Q: What does DFT-r2SCAN give for MgCo2 (P63/mmc)?
A: The density of electronic states g(E) within roughly 0.4 eV on either side of the Fermi level is 0.792 states/eV per atom, the spin polarization around the Fermi energy is -61.21 % and the maximum local spin moment is 1.827 μ_B.

Q: What does DFT-r2SCAN give for ilmenite-type NaBiO3?
A: The density ρ is 6.495 g/cc, the mean nearest-neighbour (NN) spacing is 2.149 Å, the unit-cell parameter a is 5.597 Å, the lattice parameter c is 15.83 Å and the average distance from Bi to its 6 nearest neighbors is 2.127 Å.
In the lab, NaBiO3 (R-3) shows a density of 6.5 g/cm³ (given as relative density) and a = 5.56, c = 16.02 Å (diffraction).

Task: estimate the revTPSS result for the (010) surface of ScGaN2 (Pmmn) (film thickness 4.5 Å).
Answer: ionization potential (IP) 4.02 eV

Q: What does DFT-HSE06 give for the (100) surface of Li2ScInO4 (I-4m2) (film thickness 10.6 Å)?
A: The calculated direct band gap is 4.388 eV.

Task: estimate the PET-MAD-S 1.6+D3(BJ) (machine-learned potential) result for a neutral Si_Ge center in Ge3Si3N8 (R-3m) (28 atoms per supercell, pure elements as reference).
Answer: defect formation energy -2.64 eV

Task: estimate the DFT-PBEsol result for Ta2NbVSe16 (I422).
Answer: density ρ 6.782 g/cc, mean nearest-neighbour (NN) spacing 2.555 Å, unit-cell parameter a 8.263 Å, lattice parameter c 12.69 Å, average distance from Nb to its 8 nearest neighbors 2.672 Å and average distance from V to its 8 nearest neighbors 2.574 Å

Q: What does GFN1-xTB (tight binding) give for Si3SnGe2 (Cm)?
A: The G_VRH is 35.36 GPa, the VRH Young's modulus is 91.73 GPa, the maximum zone-centre phonon frequency ω_max of the modelled cell is 441.4 cm-1, the mixing enthalpy with respect to Cm SiGe and Cm SiSn is -87.33 meV per atom, the Poisson's ratio from the Hill-averaged bulk and shear moduli is 0.297 and the hardness (Vickers, empirical estimate) is 5.339 GPa.

Q: What does r2SCAN+rVV10 give for the (100) surface of PtPdGeSi (Pmn21) (film thickness 3.6 Å) (remark: doubtful)?
A: The work function is 4.99 eV.

Q: What does SevenNet-0 (machine-learned potential) give for a Pd_Co center in CoCuSi2 (Pmc21) (1-in-8 replacement) (remark: doubtful: it relaxed to a cell whose proportions differ from the given one's by over 8%)?
A: The substitution energy E_sub is 0.35 eV.

Q: What does DFT (LDA) give for an isolated sheet of Ge2Sb2Se5 (P-3m1) (2-layer)?
A: The ionization potential (IP) is 5.24 eV.

Task: estimate the SevenNet-0 (machine-learned potential) result for the (100) surface of FeCoNi (I4mm) (film thickness 3.7 Å).
Answer: surface energy γ 2.42 J/m²

Task: estimate the DFT-PBE result for a neutral Sc_i center in ScInAl2N4 (Pm) (32 atoms per supercell, pure elements as reference).
Answer: defect formation energy 3.06 eV

Q: What does DFT-r2SCAN give for Li8Ag4Bi3Sb (P-43m)?
A: The average volume per atom is 19.2 A^3/atom.

Task: estimate the DFT (LDA) result for the (010) surface of WMo2 (Fmmm) (film thickness 11.1 Å).
Answer: density of electronic states g(E) within roughly 0.2 eV on either side of the Fermi level 0.799 states/eV per atom

Task: estimate the DFT (LDA) result for an isolated sheet of BiSbS3 (C2/m) (1-layer slab).
Answer: ionization potential (IP) 6.18 eV

Task: estimate the DFT-PBE result for the (010) surface of Bi2Sb2Se3Te3 (Cm) (8.4 Å film).
Answer: surface energy γ 0.24 J/m²